DFT results

## monoclinic Ge2BiSbTe5 [Cm], (010) facet, film 12.1 angstroms in thickness
HSEsol results
ionization potential: 4.99 eV

## rhombohedral CdBe4S3Se2 [R3m], neutral Be(S) defect (site 1 of 3), 40 atoms per supercell, pure elements as reference
SevenNet-l3i5 (machine-learned potential) results
formation energy E_f: 4.43 eV

## monoclinic Ca6AuMg [C2/m], (100) facet, film 5.9 angstroms in thickness
PBEsol results
work function Φ: 1.66 eV

## Au2SnTe3 [Imm2]
PET-OMAD-S (machine-learned potential) results
volume per atom: 32.1 Å^3/atom

## GeI2 (germanium diiodide), ultrathin sheet
PBEsol results
calculated band-gap energy: 2.03 eV

## hexagonal SrLa [P-6m2]
PBEsol results
ΔHf: 0.16 eV/atom

## NbSSe [P3m1], sheet, 1 layer
PBE+D3(BJ) results
mean nearest-neighbour (NN) spacing: 2.515 Å
thickness t measured between outermost atomic centres: 3.231 Å
a: 3.386 Å

## rhombohedral BiInSe3 [R3m], ultrathin sheet, 2L
revPBE+D3(BJ) results
remark: doubtful
CBM depth below vacuum: 4.35 eV

## Ta4Co2N [Fd-3m]
PBE results
D(E) averaged from about 0.4 eV below to about 0.4 eV above EF: 0.926 states/eV per atom
spin polarization P close to the Fermi level: -13.50 %
maximum local spin moment: 0.832 μ_B

## hexagonal WC (tungsten carbide) [P63/mmc], (10-10) facet, film 10.1 angstroms in thickness
PBEsol results
D(E) averaged from about 0.2 eV below to about 0.2 eV above EF: 0.350 states/eV per atom

## monoclinic LiAsSe2 [C2/m]
PBEsol results
a: 7.631 Å
lattice constant b: 7.677 Å
length of lattice vector c: 5.594 Å

## monoclinic MgZn2S3 [Cc], (010) facet, film 17.2 angstroms in thickness
PBE0@PBE results
calculated band-gap energy: 4.65 eV

## CdI2-type hafnium diselenide
PBE+D3(BJ) results
calculated maximum gap around the Fermi energy: 0.270 eV
calculated HOMO-LUMO energy gap ΔEHL: 0.270 eV
experiment: band gap = 1.1 eV

## A15 Nb3Ga [Pm-3n]
PBEsol results
volume per atom: 16.8 Å^3/atom
experiment: volume = 17.21 Å³/atom (diffraction)

## BiSbSe2Te [R3m]
PET-OMat-S+D3(BJ) (machine-learned potential) results
remark: without LO-TO splitting
highest-frequency Γ mode without LO–TO splitting: 178 cm^-1
experiment: highest zone-centre phonon = 186.6 cm⁻¹ (5 K, polarised Raman scattering)

## tetragonal CdAg [P4/mmm]
vdW-DF-C09 results
volume per atom: 18.1 Å^3/atom
experiment: CdAg (Pm-3m): volume = 18.46 Å³/atom (diffraction)